First-principles data

Formula & Space group & System & Functional & Result & experiment \\
\hline
Hf4TiC5 & R-3m & - & DFT (r2SCAN) & cell parameter a 3.245 angstrom; cell parameter along the c axis 39.61 angstrom & - \\
rocksalt strontium monotelluride & - & - & DFT (r2SCAN) & cell parameter a 6.706 angstrom & a = 6.66 Å (NaCl type, 298 K) \\
monoclinic hafnium trialuminide & No. 12 & Si on the Al site (site 1 of 3), 1 in 24 & DFT (PBEsol) & cell parameter a 5.587 angstrom; lattice constant b 5.588 angstrom; cell parameter along the c axis 9.001 angstrom; ⟨d$_{NN}$⟩ (dopant site, 12-fold coordination) 2.863 angstrom; lattice volume change on a per-atom basis -0.509 % & - \\
Pt2Al3 & P-3m1 & Cd substituting for Al (11-fold site), under -0.8% of biaxial strain in the (0001) plane, 1 in 27 & DFT (PBEsol) & cell parameter a 4.174 angstrom; cell parameter along the c axis 5.245 angstrom; ⟨d$_{NN}$⟩ (dopant site, 11-fold coordination) 2.848 angstrom; lattice volume change on a per-atom basis 0.654 % & - \\
tetragonal Co$_4$AlSiO$_8$ & No. 119 & Ga on the Co site, 1 in 8 & DFT (PBE) & cell parameter a 5.824 angstrom; cell parameter along the c axis 8.178 angstrom; ⟨d$_{NN}$⟩ (dopant site, 6-fold coordination) 2.015 angstrom; lattice volume change on a per-atom basis 0.016 % & - \\
InGa3Se4 & P3m1 & Si substituting for Ga (site 2 of 3), 1 in 12 & PBE+D3(BJ) & cell parameter a 3.841 angstrom; cell parameter along the c axis 16.10 angstrom; ⟨d$_{NN}$⟩ (dopant site, 4-fold coordination) 2.405 angstrom; lattice volume change on a per-atom basis -0.689 % & - \\
monoclinic Ba$_2$SnS$_4$ & No. 14 & Se on the S site (site 1 of 4), 1 in 16 & DFT (PBE) & cell parameter a 8.620 angstrom; lattice constant b 8.784 angstrom; cell parameter along the c axis 12.11 angstrom; mean nearest-neighbor distance d$_{NN}$ of the dopant site 2.562 angstrom; lattice volume change on a per-atom basis 0.671 % & - \\
Al3Sb2P & I-4m2 & - & DFT (PBE) & cell parameter a 4.231 angstrom; cell parameter along the c axis 17.96 angstrom; D$_{calc}$ 3.672 g/cm^3; ⟨d$_{NN}$⟩ 2.563 angstrom; average distance from P to its 4 nearest neighbors 2.468 angstrom & - \\
tetragonal LaHg & No. 123 & under +3% of biaxial strain in the (001) plane & DFT (PBEsol) & cell parameter a 3.957 angstrom; cell parameter along the c axis 3.657 angstrom & - \\
tetragonal HfSnS$_4$ & No. 82 & Mo on the Sn site, 1 in 5 & DFT (PBE) & cell parameter a 6.033 angstrom; cell parameter along the c axis 10.29 angstrom; ⟨d$_{NN}$⟩ (dopant site, 4-fold coordination) 2.290 angstrom; lattice volume change on a per-atom basis -0.780 % & - \\
2H-gallium(III) arsenide & - & - & DFT (PBEsol) & cell parameter a 3.988 angstrom; cell parameter along the c axis 6.572 angstrom; D$_{calc}$ 5.305 g/cm^3; ⟨d$_{NN}$⟩ 2.447 angstrom; minimum interatomic distance 2.447 angstrom & a = 3.989, c = 6.564 Å (powder); GaAs (zincblende, F-43m): density = 5.316 g/cm³ (300 K) \\
2H-elemental silver & - & - & DFT (r2SCAN) & cell parameter a 2.904 angstrom; cell parameter along the c axis 4.755 angstrom; D$_{calc}$ 10.31 g/cm^3; ⟨d$_{NN}$⟩ 2.904 angstrom; minimum interatomic distance 2.904 angstrom & a = 2.93, c = 4.79 Å (diffraction); Ag (fcc, Fm-3m): density = 10.53 g/cm³ \\